* LaRbSe₂ [R3̄m]: DFT-PBEsol volume 33.0 Å3/atom; vs measured: volume 33.60 Å³/atom (153 K, diffraction)
* GaGeMn [Fmmm]: MACE-MPA-0 (machine-learned potential) volume 15.0 Å3/atom